We ran GGA-PBE on Mo₂NbTaO₈ (P1̄, No. 2) and found that its net magnetic moment μ is 0.49 Bohr magnetons per atom. When Ni₃Pt₂CoFe₂ (C2/m, No. 12) is calculated with GGA-PBE, the net magnetic moment μ is 1.27 Bohr magnetons per atom. We ran GGA-PBEsol on IrCo2 (C2/c) and found that its net magnetic moment μ is 1.12 Bohr magnetons per atom. When Fe4Ni (Fmmm) is calculated with GGA-PBE, the net magnetic moment μ is 2.12 Bohr magnetons per atom. When Fe0.8Ni0.2 (alloy) is measured, the saturation moment per atom is 2.22 μB. We ran GGA-PBEsol on the (010) face of NiFeB (Ima2, No. 46) (thickness t = 5.0 Å) and found that its net magnetic moment μ is 0.83 Bohr magnetons per atom. We ran GGA-PBE on the (111) face of fcc cobalt (thickness t = 8.1 Å) and found that its net magnetic moment μ is 1.67 Bohr magnetons per atom. When MnFe2O4 (Fd-3m) is calculated with PW91, the net magnetic moment μ is 1.00 Bohr magnetons per atom. In experiments on it, the saturation moment per atom is 0.714 μB (spinel). We ran rev-vdW-DF2 on an atomically thin sheet of vanadium(III) bromide (R3̄, No. 148) (1-layer) and found that its net magnetic moment μ is 0.50 Bohr magnetons per atom. We ran GGA-PBEsol on the (110) face of Heusler SnCo₂Ti (thickness t = 8.5 Å) and found that its net magnetic moment μ is 0.16 Bohr magnetons per atom. We ran GGA-PBEsol on the (001) surface of Mn2CoO3 (Immm) (8.9 Å film) and found that its net magnetic moment μ is 1.95 Bohr magnetons per atom. We ran PBE+D3(BJ) on an atomically thin sheet of 1T-vanadium ditelluride (2-layer slab) and found that its net magnetic moment μ is 0.21 Bohr magnetons per atom. We ran TPSS on barium iron niobate (Pmm2, No. 25) (remark: not the ground state) and found that its net magnetic moment μ is 0.41 Bohr magnetons per atom. When the (10-10) surface of PdNi (R-3m) (6.1 Å film) is calculated with GGA-PBEsol, the net magnetic moment μ is 0.55 Bohr magnetons per atom. We ran DFT-LDA on the (001) face of Cu₂NiCo₂ (Immm, No. 71) (thickness t = 12.4 Å) and found that its net magnetic moment μ is 0.73 Bohr magnetons per atom. When the (100) face of Ni₆Co (C2/m, No. 12) (thickness t = 14.9 Å) is calculated with r²SCAN, the net magnetic moment μ is 0.88 Bohr magnetons per atom. When the (101̄0) face of FeNi (R3̄m, No. 166) (thickness t = 4.4 Å) is calculated with GGA-PBE, the net magnetic moment μ is 1.78 Bohr magnetons per atom. When Ga₄Eu (I4/mmm, No. 139) is calculated with GGA-PBE, the net magnetic moment μ is 1.37 Bohr magnetons per atom. Experimentally, it has a saturation moment per atom of 1.38 μB (single crystal, in a saturating field, saturation magnetization). We ran GGA-PBEsol on the (110) face of B2 FeAl (thickness t = 4.0 Å) and found that its net magnetic moment μ is 1.02 Bohr magnetons per atom. When the (001) face of orthorhombic chromium monoboride (thickness t = 8.7 Å) is calculated with r²SCAN, the net magnetic moment μ is 0.25 Bohr magnetons per atom. We ran PBE+rVV10L on a sheet of YMoSe3 (P3m1) (2 layers) and found that its net magnetic moment μ is 0.24 Bohr magnetons per atom. We ran TPSS on Fe₆ZrSi₃Ge₃ (P3m1, No. 156) (remark: not the ground state) and found that its net magnetic moment μ is 0.61 Bohr magnetons per atom. When NiBr2 (R-3m) is calculated with r²SCAN, the net magnetic moment μ is 0.67 Bohr magnetons per atom. When a (100)-oriented film of MoWSi₄ (approximately 9 Å in thickness, {110}-oriented in the parent tetragonal frame, vanadium in place of the outermost molybdenum) is calculated with r²SCAN, the net magnetic moment μ is 0.19 Bohr magnetons per atom. We ran GGA-PBE on an atomically thin sheet of FeMnP₂Te₆ and found that its net magnetic moment μ is 0.28 Bohr magnetons per atom.